{"compound": "HfTiZr₄Si₄", "space_group": "P4/m", "system": "+1% biaxial strain in the (001) plane", "method": "r2SCAN", "volume [Å³ per atom]": 18.3}
{"compound": "InAl₅As₃Bi₃", "space_group": "P3m1", "method": "LDA", "volume [Å³ per atom]": 27.3}
{"compound": "Sc3CoGa", "space_group": "P63/mmc", "method": "MACE-MPA-0 (machine-learned potential)", "volume [Å³ per atom]": 19.5}
{"compound": "Os₂Ir", "space_group": "C2/m", "method": "PET-OMat-S (machine-learned potential)", "volume [Å³ per atom]": 14.4}
{"compound": "In₇GaSe₄S₄", "space_group": "P3m1", "system": "-1.5% uniaxial strain along [0001]", "method": "PET-OMat-S+D3(BJ) (machine-learned potential)", "volume [Å³ per atom]": 27.0}
{"compound": "SrPb₄O₅", "space_group": "C2/m", "method": "PBEsol", "volume [Å³ per atom]": 17.4}
{"compound": "InS", "space_group": "Pnnm", "system": "+1.5% uniaxial strain along [100]", "measured": "unstrained InS (Pnnm): volume 23.29 Å³/atom (diffraction)", "method": "PBEsol", "remark": "doubtful: it relaxed to a cell whose proportions differ from the given one's by over 8%", "volume [Å³ per atom]": 23.1}
{"compound": "α-P₃N₅", "space_group": "C2/c", "measured": "P3N5 (Imm2): volume 9.25 Å³/atom (diffraction)", "method": "PBEsol", "volume [Å³ per atom]": 12.4}
{"compound": "Ru₄AuGa₅", "space_group": "P4/mmm", "method": "PBEsol", "volume [Å³ per atom]": 13.9}
{"compound": "stannite-type Cu₂HgGeS₄", "system": "+2% uniaxial strain along [100]", "measured": "unstrained Cu2HgGeS4 (I-42m): volume 19.84 Å³/atom (diffraction)", "method": "PBEsol", "volume [Å³ per atom]": 19.5}
{"compound": "Mn₆InGa₃Al₂", "space_group": "Cm", "method": "r2SCAN", "volume [Å³ per atom]": 14.3}
{"compound": "C₁₄H₈S₂", "space_group": "P2₁/c", "method": "HSE06+D3", "volume [Å³ per atom]": 11.2}